| Formula | Space group | System | Functional | Remark | Result | lab value |
|---|---|---|---|---|---|---|
| MoReS3Se | #156 | biaxially strained by -3% in the (0001) plane | PBE+D3(BJ) | - | average DOS within approximately ±0.2 eV of the Fermi level 0.252 states/eV per atom; strain energy per atom 21.21 meV per atom; average in-plane stress (σ_xx + σ_yy)/2 (tensile > 0) -7.362 GPa | - |
| CsCl-type CdSc | - | - | PBEsol | - | average DOS within approximately ±0.2 eV of the Fermi level 1.054 states/eV per atom; mean Fermi speed 3.351 10⁵ m/s | - |
| chromium(II) selenide | #194 | - | BLYP | - | average DOS within approximately ±0.2 eV of the Fermi level 1.384 states/eV per atom; mean Fermi speed 2.322 10⁵ m/s; max. atomic spin moment m_s 3.350 μB | ordered moment = 2.9 μB (powder, for Cr, in the basal plane, neutron diffraction) |
| Fe2CoPt | Cmmm | - | PBE | - | average DOS within approximately ±0.2 eV of the Fermi level 0.952 states/eV per atom; mean Fermi speed 2.937 10⁵ m/s; spin polarization near the Fermi level -63.34 %; max. atomic spin moment m_s 2.723 μB | - |
| eta2-AlCu | #12 | +1.6% uniaxial strain parallel to [100] | revPBE+D3(BJ) | - | average DOS within approximately ±0.2 eV of the Fermi level 0.206 states/eV per atom | - |
| AlPrSn | #109 | +3% biaxial strain parallel to (001), zero out-of-plane strain | PBE | - | average DOS within approximately ±0.2 eV of the Fermi level 2.243 states/eV per atom; spin polarization near the Fermi level 83.54 %; max. atomic spin moment m_s 2.176 μB; strain energy per atom 15.10 meV per atom; average in-plane stress (σ_xx + σ_yy)/2 (tensile > 0) 2.957 GPa | - |
| ReS2Te2V | #187 | at the lattice parameters of MoReS2Te2 | rev-vdW-DF2 | - | average DOS within approximately ±0.2 eV of the Fermi level 0.646 states/eV per atom; spin polarization near the Fermi level -17.00 %; max. atomic spin moment m_s 0.773 μB | - |
| LaIn3 | Pm-3m | - | r²SCAN | - | average DOS within approximately ±0.2 eV of the Fermi level 0.499 states/eV per atom; Hill shear modulus 30.62 GPa; Young's modulus (Voigt–Reuss–Hill average) 77.69 GPa; elastic constant C11 93.99 GPa; elastic constant C12 36.99 GPa; elastic constant C44 32.12 GPa | - |
| K2NiF4-type distrontium ruthenate | - | +1.6% biaxial strain parallel to (001), zero out-of-plane strain | PBE | - | average DOS within approximately ±0.2 eV of the Fermi level 0.511 states/eV per atom; spin polarization near the Fermi level 10.52 %; max. atomic spin moment m_s 0.642 μB; strain energy per atom 6.573 meV per atom; average in-plane stress (σ_xx + σ_yy)/2 (tensile > 0) 4.139 GPa | - |
| MgSiTe3 | - | sheet | PBE | - | average DOS within approximately ±0.2 eV of the Fermi level 0.397 states/eV per atom | - |
| SnGe3 | R3m | - | LDA | - | average DOS within approximately ±0.2 eV of the Fermi level 0.041 states/eV per atom | - |
| Ag2AlCu2 | #160 | uniaxially strained by +3.6% along [0001], zero transverse strain | PBEsol | doubtful: the k-mesh, or the interpolation on it, may be too coarse | average DOS within approximately ±0.2 eV of the Fermi level 0.295 states/eV per atom | - |
| CuZn | #166 | biaxially strained by +0.75% in the (0001) plane | PBEsol | - | average DOS within approximately ±0.2 eV of the Fermi level 0.276 states/eV per atom; average in-plane stress (σ_xx + σ_yy)/2 (tensile > 0) 1.909 GPa | - |
| SiC | Cm | - | RPBE+D3 | - | average DOS within approximately ±0.2 eV of the Fermi level 0.168 states/eV per atom | - |
| ClHg2Sb | #160 | - | PBE | - | average DOS within approximately ±0.2 eV of the Fermi level 0.189 states/eV per atom; mean Fermi speed 3.359 10⁵ m/s | - |
| Ge3MoSi3W2 | #107 | - | r²SCAN | - | average DOS within approximately ±0.2 eV of the Fermi level 0.118 states/eV per atom | - |
| CSiSn2 | #156 | +1.2% uniaxial strain parallel to [0001] | r²SCAN | - | average DOS within approximately ±0.2 eV of the Fermi level 0.146 states/eV per atom | - |
| TiSi | Cmmm | -2.4% biaxial strain in the (100) plane | r²SCAN | - | average DOS within approximately ±0.2 eV of the Fermi level 0.502 states/eV per atom | - |
| Hf6NiSb2 | #189 | biaxially strained by +1% in the (0001) plane | PBE | - | average DOS within approximately ±0.2 eV of the Fermi level 0.533 states/eV per atom | - |
| hexagonal close-packed silver | - | biaxially strained by -1.2% in the (10-10) plane | WC | - | average DOS within approximately ±0.2 eV of the Fermi level 0.285 states/eV per atom; mean Fermi speed 12.96 10⁵ m/s | - |
| B2 MgSc | - | +1.6% uniaxial strain parallel to [110] | PBEsol | - | average DOS within approximately ±0.2 eV of the Fermi level 1.239 states/eV per atom; mean Fermi speed 3.110 10⁵ m/s; strain energy per atom 1.166 meV per atom; uniaxial normal stress (compression negative) 1.175 GPa | - |
| Ga2Li3 | #166 | - | PBE | - | average DOS within approximately ±0.2 eV of the Fermi level 0.192 states/eV per atom; directionally averaged bare plasma frequency 5.556 eV; intraband plasma frequency ω_p (E ∥ ab) 5.798 eV; bare c-axis plasma frequency ω_p,c 5.038 eV; directionally averaged resistivity–mean free path product 15.48 10⁻¹⁶ Ω m²; ρλ figure of merit for basal-plane transport 14.26 10⁻¹⁶ Ω m² | - |
| β-NiZn | #221 | - | PBE | - | average DOS within approximately ±0.2 eV of the Fermi level 0.598 states/eV per atom; mean Fermi speed 4.424 10⁵ m/s | - |
| ScTe2Sb3Se | R3m | -3% biaxial strain in the (10-10) plane | LDA | doubtful | average DOS within approximately ±0.2 eV of the Fermi level 0.216 states/eV per atom | - |
| aluminum antimonide | #166 | under 4 GPa | LDA | - | average DOS within approximately ±0.2 eV of the Fermi level 0.500 states/eV per atom; mean Fermi speed 14.04 10⁵ m/s | - |
| S2Te2WZr | #187 | biaxially strained by +1% in the (0001) plane | rVV10 | - | average DOS within approximately ±0.2 eV of the Fermi level 0.571 states/eV per atom | - |
| Re2FeCu | Pmm2 | -3.6% uniaxial strain along [001], other dimensions held | vdW-DF-cx | - | average DOS within approximately ±0.2 eV of the Fermi level 0.772 states/eV per atom; mean Fermi speed 3.743 10⁵ m/s; spin polarization near the Fermi level -4.78 %; max. atomic spin moment m_s 1.472 μB | - |
| Fe2NiPt | #65 | biaxially strained by +3% in the (010) plane | LDA | - | average DOS within approximately ±0.2 eV of the Fermi level 0.706 states/eV per atom; mean Fermi speed 3.664 10⁵ m/s; spin polarization near the Fermi level -41.11 %; max. atomic spin moment m_s 2.625 μB; average in-plane stress (σ_xx + σ_yy)/2 (tensile > 0) 9.449 GPa | - |
| IrMgP2 | #160 | under 3 GPa | PBE | - | average DOS within approximately ±0.2 eV of the Fermi level 0.478 states/eV per atom; mean Fermi speed 5.242 10⁵ m/s | - |
| Rh | Fm-3m | at 9 GPa | LDA | - | average DOS within approximately ±0.2 eV of the Fermi level 1.166 states/eV per atom; mean Fermi speed 6.650 10⁵ m/s | - |
| Al5Mg2 | #139 | -1.2% uniaxial strain parallel to [110] | PBEsol | - | average DOS within approximately ±0.2 eV of the Fermi level 0.387 states/eV per atom; strain energy per atom 0.336 meV per atom; uniaxial normal stress (compression negative) -0.904 GPa | - |
| PdSn | Pnma | - | PBE | - | average DOS within approximately ±0.2 eV of the Fermi level 0.234 states/eV per atom | - |